Calculations on calcium tin tantalum oxide (CaSnTa<sub>2</sub>O<sub>7</sub>) (Imma) with PBE0 yield a theoretical band gap of 2.53 eV. With GW (G0W0@PBE), we obtain for LiBiHfTiO6 (R3) a theoretical band gap of 3.98 eV. With PBE, we obtain for LuReNiAl (F-43m) a theoretical band gap of 0.00 eV. Calculations on an ultrathin sheet of tantalum tin sulfide (TaSnS<sub>4</sub>) (P2/m) (2-layer) with LDA yield a theoretical band gap of 0.00 eV. Calculations on ordered Zr<sub>0.5</sub>Ti<sub>0.5</sub>Si<sub>2</sub> (110) (F222) (4.2 Å thick) with PBEsol yield a theoretical band gap of 0.00 eV. With PBEsol, we obtain for a (010)-oriented surface of palladium nickel silicide (PdNiSi<sub>2</sub>) (Pmc2<sub>1</sub>) (5.8 Å thick) a theoretical band gap of 0.00 eV. When MnNiO3 (rhombohedral, R-3) is measured, the band gap is 2.2 eV (nanostructure, UV-visible absorption). With PBE, we obtain for ilmenite-type MnNiO<sub>3</sub> (0001) (9.1 Å thick) (remark: not the ground state; doubtful) a theoretical band gap of 0.54 eV. Calculations on In2Al2N3P (Cm) with r2SCAN (remark: doubtful: the gap is so narrow that the bands may be crossed or inverted) yield a theoretical band gap of 0.10 eV. With PBE0@PBE, we obtain for a (100)-oriented surface of aluminum gallium phosphide (AlGa<sub>2</sub>P<sub>3</sub>) (Cmc2<sub>1</sub>) (5.8 Å thick) a theoretical band gap of 2.59 eV. With HSE06@PBE, we obtain for indium gallium aluminum arsenide (In<sub>2</sub>GaAl<sub>3</sub>As<sub>6</sub>) (Cm) a theoretical band gap of 1.39 eV. Calculations on the (11-20) surface of In2GaN2As (P3m1) (7.2 Å film) with PBE+D3(BJ) yield a theoretical band gap of 0.30 eV. With LDA, we obtain for the (11-20) surface of Sc3AlN4 (R-3m) (7.8 Å film) a theoretical band gap of 0.15 eV. Calculations on CdCN<sub>2</sub> (C2/m) with PBEsol yield a theoretical band gap of 2.27 eV. With rev-vdW-DF2, we obtain for GeSb<sub>2</sub>Se<sub>4</sub> (R3m) a theoretical band gap of 0.25 eV. Calculations on a slab model of the (0001) surface of vanadium silicide (VSi<sub>2</sub>) (about 10 Å thick, with tantalum in place of the outermost vanadium) with WC (remark: doubtful) yield a theoretical band gap of 0.00 eV. Calculations on a (110)-oriented surface of niobium tungsten chromium nitride (Nb<sub>2</sub>WCrN<sub>2</sub>) (P4mm) (4.3 Å thick) with r2SCAN (remark: doubtful) yield a theoretical band gap of 0.00 eV.